Simulation summary

According to DFT (r2SCAN), ZrSi3O8 (#156) (remark: doubtful: it includes the strain energy of another functional's geometry) has an enthalpy of formation of -3.08 eV per atom.
At the DFT-PBE level, AuCu3-type LaPd3 ((001) in-plane biaxial strain of -2%) shows a calculated band gap of 0.00 eV. In the lab, unstrained LaPd3 (Pm-3m) shows a band gap of 0 eV (a metal, no gap).
At the HSE06@PBE level, InAl2P2As (I-4m2) shows a calculated minimum direct band gap of 2.488 eV.
According to optB88-vdW, cuprous chromite (CuCrO2) (#166) (at 6 gigapascals) (remark: doubtful: the cell isn't fully relaxed) has an average volume per atom of 10.6 Å³ per atom. Experimentally, CuCrO2 (R-3m) at ambient pressure has a volume of 10.91 Å³/atom (diffraction).
According to DFT-PBE, ZnLa4HgSe8 (zinc lanthanum mercury selenide) (#82) ((001) in-plane biaxial strain of -1%) has a lattice strain perpendicular to the (001) planes of 1.044 %.
According to PET-OMat-S (machine-learned potential), Ta6NbC7 (Immm) (+2% biaxial strain in the (010) plane) has an E_strain of 18.71 meV atom⁻¹ and a ⟨σ_∥⟩ (tension positive) of 12.67 GPa.
At the AM05 level, orthorhombic ruthenium diboride shows an average volume per atom of 8.8 Å³ per atom. In the lab, it shows a volume of 8.97 Å³/atom (diffraction).
According to SevenNet-0 (machine-learned potential), TeSnO4 (#65) (remark: without LO-TO splitting) has a maximum zone-center phonon frequency (no LO-TO splitting) of 649 cm⁻¹.
According to DFT-PBEsol, Nb2W5 (C2/m) has a distance from niobium to the closest atom in its first coordination shell of 2.753 Å and a first-shell Nb bond distance (max.) of 2.776 Å.
At the PET-MAD-S 1.6 (machine-learned potential) level, ordered Si0.5Sn0.5 (#156) shows an average volume per atom of 27.4 Å³ per atom.
At the PET-OMAD-S (machine-learned potential) level, an ultrathin sheet of TaMoS4 (tantalum molybdenum sulfide) (in-plane uniaxial ε = +1%, ⊥ shortest lattice translation, other dimensions kept constant) shows an E_strain of 0.952 meV atom⁻¹ and an in-plane uniaxial stress (+ tensile, − compressive) of 1.007 N/m.
At the DFT (LDA) level, Mo4S3Se2Te3 (Pm) (+3% biaxial strain in the (001) plane) shows a directionally averaged hole effective mass (harmonic mean) of 0.870 mₑ.
According to DFT-PBEsol, Na2Cd3Se4 (sodium cadmium selenide) (#215) has a CBM effective mass of 0.11 mₑ.
According to PBE+D3(BJ), Ag2Bi2SO3 (#44) has a directionally averaged hole effective mass (harmonic mean) of 0.219 mₑ.
At the DFT-PBEsol level, rhombohedral bismuth shows an average volume per atom of 34.4 Å³ per atom. Experiment gives it a volume of 35.07 Å³/atom (78 K, diffraction).
According to MACE-MPA-0 (machine-learned potential), LiAgTaNbO6 (R3) has an isotropic shear modulus μ (Hill approximation) of 49.56 GPa, a VRH-averaged elastic modulus E of 127.9 GPa, an elastic stiffness c11 of 180.5 GPa, an elastic stiffness c12 of 61.76 GPa, an elastic stiffness c13 of 63.07 GPa and an elastic stiffness c33 of 179.4 GPa.